Computed values

crystal & symmetry & case & theory & remark & result & experimental value \\
\hline
La$_{2}$YScO$_{6}$ & P2$_{1}$/c & +1.6% biaxial strain in the (001) plane & HSEsol & - & theoretical band gap 5.94 eV & - \\
V2IrNi2Si4 & P3m1 & +1% uniaxial strain along [0001] & rMS-RPBEl & - & net magnetization 0.19 μB per atom & - \\
Y$_{2}$WMoGe$_{2}$C & Cm & +3% uniaxial strain along [001] & DFT (r2SCAN) & - & d$_{max}$ from Ge to its first coordination shell 2.711 Å; average strain perpendicular to the loading direction -0.834 % & - \\
CdZnSSe & P63mc & -1% biaxial strain in the (10-10) plane & hybrid DFT (HSE06) & - & theoretical band gap 2.26 eV & Cd0.5Zn0.5S0.5Se0.5 (wurtzite, P63mc): band gap 2.45 eV (film, 300 K, optical transmission) \\
Cs2RbCrF6 & Fm-3m & - & hybrid DFT (HSE06) & - & bulk elastic modulus 34 GPa & - \\
SnSHCl & R3m & - & rVV10 & - & DOS near E$_{F}$ (about ±0.2 eV) 0.367 states/eV per atom; mean Fermi speed 2.446 10⁵ m/s & - \\
Hf$_{2}$FeAl & P4/mmm & spins parallel & DFT (PBEsol) & doubtful & net magnetization 0.22 μB per atom & - \\
HfZrB & P2/m & - & DFT (r2SCAN) & - & lattice parameter a 5.518 Å; unit cell dimension b 3.181 Å; cell parameter along the c axis 11.47 Å; mass per unit volume 9.373 g/cc; mean nearest-neighbour (NN) spacing 2.477 Å; angle β between the conventional lattice vectors a and c 99.03 deg & - \\